Simulation summary

hcp Sn (P6₃/mmc) | GFN1-xTB (tight binding) | mean atomic volume: 20.1 Å^3/atom [measured: Sn (I41/amd): volume = 27.05 Å³/atom (diffraction)]
Ca₂ZrTiO₆ (P4mm) | SevenNet-l3i5 (machine-learned potential) (remark: doubtful: it relaxed to a cell whose proportions differ from the given one's by over 8%) | formation energy: -3.11 eV atom⁻¹
MoSeS (C2/m), under biaxial strain of +2% in the (100) plane | DFT (LDA) | electron effective mass: 0.64 m₀
HfZrPtAl (F-43m) | DFT (PBEsol) | formation energy: -0.37 eV atom⁻¹